At the HSE06 hybrid DFT level, Sc2Ni2SnTe in I-42d shows a computed band gap E<sub>g</sub> of 0.39 eV. According to HSE06 hybrid DFT, HfCdBa<sub>2</sub>O<sub>5</sub> in Pnma has a computed band gap E<sub>g</sub> of 3.30 eV. At the HSE06+D3 level, Mo<sub>2</sub>SeS<sub>3</sub> in P3m1 shows a computed band gap E<sub>g</sub> of 1.14 eV. Measurements on Mo2SeS3 (alloy, P63/mmc) find an optical gap of 1.79 eV (1 layer, photoluminescence). According to HSE06 hybrid DFT, Cs4TeO5 in I4 has a computed band gap E<sub>g</sub> of 3.62 eV. At the r2SCAN meta-GGA level, Al<sub>3</sub>Au<sub>2</sub>Ge in Pn-3m shows a computed band gap E<sub>g</sub> of 0.00 eV. At the HSE06 hybrid DFT level, TiInCuS<sub>3</sub> in Cmcm shows a computed band gap E<sub>g</sub> of 0.37 eV. At the HSE06 hybrid DFT level, RaGe<sub>2</sub>O<sub>5</sub> in Cmce shows a computed band gap E<sub>g</sub> of 3.78 eV. At the r2SCAN meta-GGA level, Ga<sub>7</sub>Ir<sub>8</sub>Mg in Pm-3m shows a computed band gap E<sub>g</sub> of 0.00 eV. According to HSE06 hybrid DFT, Sc<sub>3</sub>Gd<sub>2</sub>Rb<sub>5</sub>O<sub>10</sub> in Cmcm has a computed band gap E<sub>g</sub> of 5.02 eV. At the HSE06 hybrid DFT level, CuAlO2 in P41212 shows a computed band gap E<sub>g</sub> of 2.91 eV. At the HSE06 hybrid DFT level, tantalum pentoxide (Ta<sub>2</sub>O<sub>5</sub>) in I-4m2 shows a computed band gap E<sub>g</sub> of 0.92 eV. Experimentally, Ta2O5 (phase not stated) has a band gap of 4.0 eV (n-type). According to r2SCAN+rVV10, Pb<sub>2</sub>RaTeSe<sub>2</sub> in P-3m1 has a computed band gap E<sub>g</sub> of 1.53 eV.